Simulation summary

## Cs2PdTe2 (C2/m), (010) surface
r2SCAN meta-GGA results
γ_surf: 0.3 J/m²

## HgInAlTe4 (I-4)
HSE06 hybrid DFT results
theoretical minimum direct band gap: 1.76 eV
theoretical band gap with SOC: 1.46 eV
crystal density: 5.90 g/cc
energy relative to competing phases: -2 meV atom⁻¹

## Se₂Te (P3̄m1)
HSE06 hybrid DFT results
theoretical minimum direct band gap: 0.33 eV

## (0001) Ca₂GeSnTe₄ surface (R3̄m)
r2SCAN meta-GGA results
γ_surf: 0.3 J/m²

## BeSnAs2 (Pna21)
HSE06 hybrid DFT results
theoretical energy band gap: 1.1 eV

## Bi₁₂HfO₂₀ (P1)
r2SCAN meta-GGA results
crystal density: 9.07 g/cc
energy relative to competing phases: 58 meV atom⁻¹
atomisation energy per atom: 4.20 eV atom⁻¹

## K₃Mo₄O₁₂ (R3̄)
HSE06 hybrid DFT results
atomic volume: 19 Å^3/atom

## Ba₂LaO₆Re (C2/m)
r2SCAN meta-GGA results
magnetic moment: 0.0 μB/atom

## In₂N₂Zr₃ (R3̄m)
r2SCAN meta-GGA results
average surface energy γ_avg of the Wulff particle: 0.75 J/m²
flatness of the Wulff construction: 2.01
particle elongation (Gibbs–Wulff construction): 1
particle sphericity from the Wulff construction: 0.79
5 nm particle formation energy: -1.067 eV atom⁻¹

## HfO2 (Pca21)
r2SCAN meta-GGA results
shear modulus: 119 GPa
E-modulus: 302 GPa
expt.: HfO2 (P21/c): shear modulus = 109.2 GPa (powder, sonic resonance at room temperature); HfO2 (monoclinic, P21/c): Young's modulus = 240 GPa (298 K)

## monoclinic distrontium silicate
r2SCAN+U, at the ground state's structure results
Ce(III) 5d level depth below EC (est.): 1.14 eV

## Ba₄CrFe₃O₃₂S₈ (P1)
r2SCAN+U results
shear modulus: 23 GPa
E-modulus: 59 GPa